C6Cl2N4S2 (space group P21/c) by HSE06+D3 => theoretical minimum direct band gap 1.961 eV
In5GaP4Sb2 (space group Cm) by r2SCAN meta-GGA => theoretical minimum direct band gap 0.146 eV
Rb2Hg3Sn2S8 (space group P-1) by HSE06 hybrid DFT (remark: doubtful: it relaxed to a cell whose proportions differ from the given one's by over 8%) => theoretical minimum direct band gap 2.848 eV
Ga4Al3P2As5 (space group Imm2), at 3 GPa by HSE06 hybrid DFT => theoretical minimum direct band gap 2.052 eV
MgCdSSe (space group R3m), -1.5% uniaxial strain along [0001] by HSE06 hybrid DFT => theoretical minimum direct band gap 2.243 eV, strain energy per atom 1.241 meV atom⁻¹, uniaxial stress (tension positive) -1.016 GPa
K2Ga2As3 (space group P21/c), +0.75% uniaxial strain along [100] by r2SCAN+SOC => theoretical minimum direct band gap 1.517 eV
naphthalene (C10H8), at 0.5 GPa by PBEsol+D3(BJ) => theoretical minimum direct band gap 3.051 eV; vs measured: C10H8 (P21/c) at ambient pressure: band gap 5.0 eV (lower end of the quoted range of measured gaps)
Sr4Ga6O12S (space group I-43m), on the lattice of Sr4Al6O12S by DFT (PBEsol) => theoretical minimum direct band gap 2.874 eV
C12H8O2S (space group C2/c), at 1 GPa by rVV10 => theoretical minimum direct band gap 2.664 eV
HgPb2SnS4 (space group C2/m) by HSE06 hybrid DFT => theoretical minimum direct band gap 0.782 eV
NaZnI3 (space group C2/m) by HSEsol => theoretical minimum direct band gap 3.498 eV, median of the energy distribution of optical transitions 7.210 eV
GaBN2 (space group R3m) by HSE06 hybrid DFT => theoretical minimum direct band gap 4.860 eV, hole effective mass (harmonic mean over directions) 0.561 m_0
SnAs4Se7 (space group P-3m1) by B1WC => theoretical minimum direct band gap 0.823 eV
ordered Cd0.4Zn0.6Se0.6Te0.4 (space group R3m), at 1 GPa by PBEsol+D3(BJ) (remark: doubtful: the gap is so narrow that the bands may be crossed or inverted) => theoretical minimum direct band gap 0.040 eV
PbMg2SeTe2 (space group Cm) by WC => theoretical minimum direct band gap 1.893 eV
Cu2SnTe3 (space group Imm2), at 2 GPa by HSE12s (remark: doubtful) => theoretical minimum direct band gap 0.476 eV
ordered InOCl0.5Br0.5 (space group Pmm2) by DD-PBE0 => theoretical minimum direct band gap 4.377 eV
YLuC3N6 (space group R3) by DD-RSH-CAM => theoretical minimum direct band gap 6.231 eV, median of the energy distribution of optical transitions 9.734 eV
CsCl-type BaO (space group Pm-3m) by HSE06 hybrid DFT => theoretical minimum direct band gap 3.175 eV, hole effective mass (harmonic mean over directions) 0.882 m_0; vs measured: BaO (NaCl type, Fm-3m): smallest direct gap 3.98 eV (single crystal, 2 K, direct gap at X point)
CdZn2Te3 (space group P3m1) by WC => theoretical minimum direct band gap 0.838 eV
C18H16O2 (space group P21/c) by HSE06+D3(BJ) => theoretical minimum direct band gap 3.569 eV
RuFeP4 (space group P2/m) by DFT-LDA => theoretical minimum direct band gap 0.474 eV
SiSe2 (space group Ibam) by rev-vdW-DF2 (remark: doubtful: it relaxed to a cell whose proportions differ from the given one's by over 8%) => theoretical minimum direct band gap 1.657 eV
C6Br4O6Ru2 (space group C2/m), +3.6% shear strain between [100] and [010] by rVV10 => theoretical minimum direct band gap 2.073 eV
Cs2SiS3 (space group C2/m), +2% uniaxial strain along [100] by r2SCAN meta-GGA => theoretical minimum direct band gap 3.409 eV
Hg2Zn3STe4 (space group R3m) by HSE06 hybrid DFT => theoretical minimum direct band gap 0.464 eV
Cs3GeSb3 (space group Cm) by HSE06 hybrid DFT => theoretical minimum direct band gap 0.418 eV
ordered Li2Sn0.5Si0.5S3 (space group Cm) by GAM => theoretical minimum direct band gap 1.817 eV
Al5InP2As4 (space group P3m1), -1% uniaxial strain along [1-100] by HSE06 hybrid DFT => theoretical minimum direct band gap 1.998 eV, hole effective mass (harmonic mean over directions) 0.317 m_0, strain energy per atom 0.825 meV atom⁻¹, uniaxial stress (tension positive) -1.156 GPa
Te2O3F2 (space group P-1), +1.2% uniaxial strain along [100] by HSE06+D3(BJ) => theoretical minimum direct band gap 4.800 eV, median of the energy distribution of optical transitions 8.371 eV
C18H16N2O4 (space group P-1), -3% biaxial strain in the (100) plane, other dimensions held by PBEsol0 => theoretical minimum direct band gap 4.250 eV
RbPbRhF6 (space group F-43m), at 4 GPa by HSE06 hybrid DFT => theoretical minimum direct band gap 4.285 eV, hole effective mass (harmonic mean over directions) 5.306 m_0